Experimentally, GaTe0.5Se0.5 (alloy, monoclinic, C2/m) has a band gap of 1.8 eV (nanostructure, photoluminescence). According to HSE06@PBE, Ga2TeSe (P3m1) (biaxial ε∥ = -1.6%, (0001) plane) has a calculated band-gap energy of 1.33 eV.

According to GW (G0W0@PBE), WMoSTe3 (P3m1) (+3.6% [11-20]/[0001] shear strain) has a calculated band-gap energy of 0.78 eV.

At the DFT (r2SCAN) level, InGa2N3 (Imm2) shows a calculated band-gap energy of 1.05 eV.

According to DFT-PBEsol, Na2Cd2CTe (Pmm2) (using the Na2Zn2CTe cell parameters) has a calculated band-gap energy of 0.00 eV.

According to DFT (LDA), CoNiGeSi (P21/m) (biaxial ε∥ = -1.5%, (001) plane) has a calculated band-gap energy of 0.00 eV.

At the HSE06@PBE level, ZnSnO2 (P21/m) shows a calculated band-gap energy of 2.06 eV.

At the DFT (LDA) level, VTa2NbO8 (Cmm2) (+2% biaxial strain in the (001) plane, other dimensions held) shows a calculated band-gap energy of 0.00 eV.

At the PBE0@PBE level, In2AlGaO6 (R3) (-2% biaxial strain in the (0001) plane) shows a calculated band-gap energy of 4.41 eV.

At the HSEsol level, WS3 (P4/nmm) shows a calculated band-gap energy of 0.00 eV.

At the PBE0 level, Li2VNbO6 (R-3) shows a calculated band-gap energy of 3.26 eV.

At the DFT-PBEsol level, InSc2AlO6 (R3) shows a calculated band-gap energy of 3.73 eV.

Experiment gives ZnSe (P63mc) a band gap of 2.83 eV (wurtzite, 300 K, direct). At the HSE06@PBE level, wurtzite ZnSe shows a calculated band-gap energy of 2.41 eV.

According to HSE06@PBE, Mg5ZnO6 (Cmmm) (at 7.5 GPa) has a calculated band-gap energy of 5.05 eV.

Experiment gives TiO2 (phase not stated) at ambient pressure a band gap of 3.1 eV (approximate). According to GFN1-xTB (tight binding), TiO2 (Fd-3m) (at 4.5 GPa) has a calculated band-gap energy of 3.27 eV.

According to DFT (LDA), Zr2WMoS8 (P3m1) (-0.75% [1-100] uniaxial strain) has a calculated band-gap energy of 0.00 eV.

At the GW (G0W0@PBE) level, Ga4Se3S (P3m1) (-1.2% biaxial strain in the (0001) plane) shows a calculated band-gap energy of 1.88 eV.